Simulation summary

Al₃In₂PAs₄ in I4̄m2, tetragonal, 8 GPa by PET-OMAD-S (machine-learned potential) => volume 22.0 Å3/atom
AlTaNb in Imma, orthorhombic by PET-OMat-S (machine-learned potential) => bulk modulus B0 155 GPa
NiCuPt₁₀ in Imm2, orthorhombic by HSE06 hybrid DFT (remark: doubtful) => mixing energy relative to Pt₅Ni and Pt₅Cu in the P6̄2m structure -11.91 meV/atom
In₂TlRbCl₄ in P2/m, monoclinic, under biaxial strain of +1.2% in the (010) plane by OFR2 => volume 32.3 Å3/atom
ZrPtZn in P-62m by HSEsol => minimum optical phonon frequency ω_min at the Γ point (imaginary modes negative) 96.59 cm-1
Cd₂BaRb₂O₄ in C2/m, monoclinic by HSE06 hybrid DFT => volume 21.4 Å3/atom
LuFrS₂ in P6₃/mmc, hexagonal by r2SCAN meta-GGA (remark: without LO-TO splitting) => highest Γ-point phonon frequency 286 cm-1
HgAu₂SiS₃Te in Cm, monoclinic, under biaxial strain of +0.75% in the (001) plane by B3PW91 => strain-induced change in total energy 0.248 meV/atom, mean in-plane stress σ∥ (positive = tensile) 0.280 GPa
AuAsO₂ in P2₁/m, monoclinic, under biaxial strain of +0.8% in the (001) plane by mTASK => calculated bandgap 2.27 eV
Bi₃Zr₄AsSe₄ in Cm, monoclinic by r2SCAN meta-GGA => density ρ 8.004 g/cm3, average nearest-neighbor distance 2.739 Å, lattice constant a 6.862 Å, lattice parameter b 13.16 Å, c lattice constant 6.865 Å, conventional unit-cell parameter β 112.3 °
TiAgCuSn in F-43m by PET-OMat-S (machine-learned potential) => minimum optical phonon frequency ω_min at the Γ point (imaginary modes negative) 108.1 cm-1
NaNiO2 in P21/c, +1.5% shear strain between [100] and [010] by vdW-DF-C09 => density of states within about 0.2 eV of the Fermi energy 0.221 states/eV per atom, near-EF spin polarization 92.41 %, maximum site-projected spin moment 0.711 μ_B; vs measured: unstrained NaNiO2 (monoclinic Jahn-Teller distorted layered structure, C2/m): ordered moment 1 μB (powder, for Ni, neutron diffraction)
AuInAg2 in P4mm, on the lattice of AuInSn2 by HISS+SOC (remark: doubtful: it relaxed to a cell whose proportions differ from the given one's by over 8%) => calculated bandgap 0.00 eV
Sr2SH2 in I4/mmm by DFT-LDA => me* 0.46 m₀
Al₂In₃P₄Sb in Imm2, orthorhombic by r²SCAN+D3(BJ) => formation energy -0.40 eV/atom
Ir₃Mn₃Mo₃Si₂Ge in Imm2, orthorhombic by DFT (PBEsol) => formation energy -0.33 eV/atom
Al₃RhRu₃Mo in Amm2, orthorhombic by HSE06 hybrid DFT => calculated bandgap 0.00 eV
ordered Ge₀.₅Si₀.₅C in R3m, rhombohedral, -1% [0001] uniaxial strain by r2SCAN meta-GGA => lattice constant a 3.156 Å, c lattice constant 16.01 Å, density ρ 4.500 g/cm3, average nearest-neighbor distance 1.769 Å, min. Ge–1NN distance 1.965 Å, longest Ge–neighbour distance in the first coordination sphere 1.965 Å
CoGe₂ (cobalt digermanide) in Pnnm, orthorhombic, in the unit cell of IrGe₂ by HSE12s => calculated bandgap 0.00 eV; vs measured: unstrained CoGe2 (phase not stated): band gap 0 eV (metallic, no gap)
PdBaO₃ in Pm3̄m, cubic by HSE06 hybrid DFT => calculated bandgap 0.00 eV
kesterite copper zinc germanium selenide by B1WC => volume 21.3 Å3/atom; vs measured: Cu2ZnGeSe4 (I-42m): volume 21.73 Å³/atom (diffraction)
IrCuK₂H₆ in P3̄m1, trigonal, biaxially strained by +1% in the (0001) plane, cell otherwise fixed by vdW-DF-cx => minimum optical phonon frequency ω_min at the Γ point (imaginary modes negative) -35.32 cm-1
InPdAu in C2/m, monoclinic by MACE-MPA-0 (machine-learned potential) => volume 18.1 Å3/atom
GeSe in Cmcm by rVV10 (remark: without LO-TO splitting) => highest Γ-point phonon frequency 289 cm-1; vs measured: GeSe (gamma, hexagonal layered, P63mc): highest zone-centre phonon 269 cm⁻¹ (Raman spectroscopy)
InAl4As4Sb in Imm2 by DFT (PBEsol) => minimum optical phonon frequency ω_min at the Γ point (imaginary modes negative) 49.90 cm-1
Y₄SeS₃Cl₄ in Fmm2, orthorhombic by rVV10 (remark: doubtful) => direction-averaged hole mass mh (harmonic mean) 0.638 m₀
Sr3BiBr3 in Pm-3m by DFT (PBEsol) => C44 10.81 GPa, isotropic Poisson ratio (VRH) 0.246, polycrystalline longitudinal sound velocity 3.318 km/s, polycrystalline shear wave velocity 1.926 km/s, Debye temperature derived from elastic moduli 190.2 K
CdHgSeTe in Pm, +0.8% uniaxial strain along [001] by Stillinger-Weber (force field) (remark: without LO-TO splitting) => highest Γ-point phonon frequency 232 cm-1
MgTlBiCl6 in P312, -1.2% biaxial strain in the (11-20) plane by N12 => mean clamped-ion dielectric constant 3.309, directionally averaged long-wavelength refractive index 1.819
ordered Zn₀.₅Cd₀.₅Sb₂ in Pc, monoclinic by DFT-LDA => direction-averaged hole mass mh (harmonic mean) 0.292 m₀, arithmetic mean of the Voigt and Reuss shear moduli 20.72 GPa, aggregate Young's modulus Y (VRH) 53.90 GPa, highest Γ-point phonon frequency of the simulation cell 210.3 cm-1, mixing energy relative to ZnSb₂ and CdSb₂ in the Pna21 structure 5.469 meV/atom, isotropic Poisson ratio (VRH) 0.301
Zn₃MgSe₂Te₂ in C2, monoclinic by r2SCAN meta-GGA => mean separation ⟨d⟩ between zinc and its 4 closest neighbors 2.561 Å, mean separation ⟨d⟩ between magnesium and its 4 closest neighbors 2.670 Å
BiLaCs₂Te₄ in P2/m, monoclinic by r2SCAN meta-GGA => mean Te-site bond distance (CN = 3) 3.226 Å